First-principles data

zinc-blende BeS [F-43m]
functional: HSE
a-axis length: 4.853 Å
ρ: 2.387 g cm⁻³
average nearest-neighbor distance: 2.101 Å
minimum first-shell distance around S: 2.101 Å
longest S bond length in the first coordination shell: 2.101 Å
expt.: a = 4.865 Å (sphalerite, 298 K), density 2.36 g/cm³ (ZnS type)

Ca2NbN3 [C2/c]
functional: HSE
a-axis length: 10.33 Å
unit-cell edge length b: 6.718 Å
lattice parameter c: 5.929 Å
ρ: 3.895 g cm⁻³
average nearest-neighbor distance: 2.091 Å
conventional unit cell angle β: 116.9 °

B1 Br1 Mg2 N2 [#15]
functional: r²SCAN
a-axis length: 9.143 Å
unit-cell edge length b: 6.618 Å
lattice parameter c: 6.490 Å
ρ: 3.000 g cm⁻³
average nearest-neighbor distance: 1.810 Å
conventional unit cell angle β: 109.4 °
expt.: a = 9.151, b = 6.621, c = 6.476 Å (powder diffraction, on the paper's own axes); B1 Br1 Mg2 N2 (monoclinic): density 3.004 g/cm³ (powder, X-ray density)

Lu1 O3 [#63], biaxially strained by -2% in the (001) plane
functional: r²SCAN
a-axis length: 3.781 Å
unit-cell edge length b: 12.72 Å
lattice parameter c: 3.655 Å
ρ: 8.425 g cm⁻³
average nearest-neighbor distance: 1.734 Å
minimum first-shell distance around Lu: 2.144 Å

P2 Pd2 Zr1 [#164]
functional: r²SCAN
a-axis length: 3.902 Å
lattice parameter c: 6.278 Å
ρ: 7.342 g cm⁻³
average nearest-neighbor distance: 2.439 Å

Cu1 Mo4 [#2]
functional: r²SCAN
a-axis length: 3.181 Å
unit-cell edge length b: 5.104 Å
lattice parameter c: 5.112 Å
ρ: 9.908 g cm⁻³
average nearest-neighbor distance: 2.636 Å
average distance d$_{avg}$ from Cu to the 14 nearest atoms: 2.871 Å

alpha-PbO [P4/nmm], -1.5% biaxial strain in the (110) plane
functional: r2SCAN+rVV10
a-axis length: 3.955 Å
lattice parameter c: 4.936 Å
ρ: 9.600 g cm⁻³
average nearest-neighbor distance: 2.308 Å
minimum first-shell distance around O: 2.308 Å
longest O bond length in the first coordination shell: 2.308 Å
expt.: unstrained PbO (PbO type, P4/nmm): a = 3.97, c = 5 Å; unstrained PbO (tetragonal, P4/nmm): density 9.355 g/cm³

Ga2PSb [R3m], -2.4% biaxial strain in the (0001) plane
functional: r²SCAN
a-axis length: 4.003 Å
lattice parameter c: 40.66 Å
ρ: 5.159 g cm⁻³
average nearest-neighbor distance: 2.435 Å
minimum first-shell distance around Sb: 2.539 Å
longest Sb bond length in the first coordination shell: 2.646 Å

herzenbergite (SnS)
functional: r²SCAN
a-axis length: 11.34 Å
unit-cell edge length b: 3.955 Å
lattice parameter c: 4.554 Å
ρ: 4.903 g cm⁻³
average nearest-neighbor distance: 2.638 Å
minimum first-shell distance around S: 2.638 Å
expt.: a = 11.2, b = 3.987, c = 4.334 Å (diffraction, on the paper's own axes), density 5.08 g/cm³ (288 to 298 K)

Bi1 Na2 O6 Ta1 [#146]
functional: r²SCAN
a-axis length: 5.572 Å
lattice parameter c: 13.82 Å
ρ: 7.133 g cm⁻³
average nearest-neighbor distance: 2.057 Å
minimum first-shell distance around Bi: 2.075 Å
longest Bi bond length in the first coordination shell: 2.101 Å

α-hexacelsian (BaAl$_{2}$Si$_{2}$O$_{8}$)
functional: r²SCAN
a-axis length: 5.301 Å
lattice parameter c: 7.814 Å
ρ: 3.279 g cm⁻³
average nearest-neighbor distance: 1.722 Å
expt.: a = 5.25, c = 7.84 Å (X-ray diffraction); BaAl2Si2O8 (celsian, C2/c): density 3.37 g/cm³ (from specific gravity)

Fe2 Ni1 W1 [#123], at 2.5 GPa
functional: r²SCAN
a-axis length: 3.591 Å
lattice parameter c: 3.640 Å
ρ: 12.53 g cm⁻³
average nearest-neighbor distance: 2.539 Å